triphylite (lithium iron phosphate) / r2SCAN meta-GGA / volume per atom: 10.3 Å^3/atom; vs observed: volume 10.40 Å³/atom (293 K, diffraction)
ZnO (zinc oxide), thickness: 300, lifetime: 1 / a device simulation on DFT inputs / photoresponsivity at 222 nm: 157 mA/W / log₁₀[J/(nA cm⁻²)] under sunlight: 2.8 / external QE for 222 nm light: 88 % / long-wavelength cutoff at 50% of peak response: 304 nm
cubic strontium molybdate(IV), u: 2.4, j: 0.0, wavelength: 1064 / PBEsol+DMFT / DMFT Drude plasma energy: 4.70 eV / plasma edge (DMFT): 2.05 eV / Re ε (λ = 1064 nm, DMFT): -11.8 / DMFT-calculated dielectric loss factor ε″ at a wavelength of 1064 nm: 2
KNa2Bi (space group Fm-3m) / HSE06 without spin-orbit coupling / inversion energy by HSE06 without spin-orbit coupling (negative if inverted): 0.54 eV
zinc blende beryllium telluride / r2SCAN, averaged at 300 K / average effective mass of holes: 0.41 mₑ
Ga4As3P (space group P-43m), gap: own, wavelength: 589, thickness: 500 / PBE with spin-orbit coupling, by independent particles and with the shift to r2SCAN's gap, where absorption reaches 1 per μm / photon energy at which the absorption coefficient reaches 1 μm⁻¹ with spin-orbit coupling: 1.28 eV
GaAlN2 (space group P3m1) / r2SCAN meta-GGA / formation enthalpy: -1.13 eV/atom
RbNbO3 (space group P4mm) / r2SCAN meta-GGA / volume per atom: 16.2 Å^3/atom; vs observed: RbNbO3 (P-1): volume 17.24 Å³/atom (diffraction)
Pb3Bi (space group Pm-3m), mu star: 0.09 / PBEsol with spin-orbit coupling, with the coupling to phonons / Sommerfeld coefficient γ with spin-orbit coupling: 15.51 mJ/(mol K²)
cubic perovskite cesium germanium bromide / r2SCAN meta-GGA / volume per atom: 34.0 Å^3/atom
wurtzite zinc selenide / r2SCAN meta-GGA / electronic part of the relative permittivity at the r²SCAN level: 6.29; vs observed: ZnSe (zincblende, F-43m): electronic permittivity 6.1
RbGeCl3 (rubidium germanium chloride) (space group R3m) / r2SCAN meta-GGA / net spin moment: 0.00 μB per atom
MgZn2O3 (space group R3m), gap: name QSGW with the vertex gap 4.593 direct_gap 4.593, wavelength: 222 / Independent particles on r2SCAN's bands / absorption onset (α = 1 μm⁻¹): 4.60 eV / static refractive index in the independent-particle approximation: 1.74
olivine lithium manganese phosphate, cutoff: 4.4, rate: 1, voltage: 4.16, barrier: 0.35 / PyBaMM / cathode-level gravimetric energy density delivered in the simulated cell: 699 Wh/kg / simulated cell discharge capacity normalized to cathode mass: 169 mAh/g / average discharge voltage V_avg of the modeled cell: 4.14 V
wurtzite AlN (space group P63mc) / r2SCAN, averaged at 300 K / average effective mass of holes: 1.02 mₑ
fcc lead, mu star: 0.09 / r2SCAN meta-GGA / superconducting temperature by Allen and Dynes's formula in r2SCAN: 8.1 K / logarithmic mean energy of the phonons that couple, in r2SCAN: 4.7 meV; vs observed: superconducting temperature 7.2 K (bulk metal)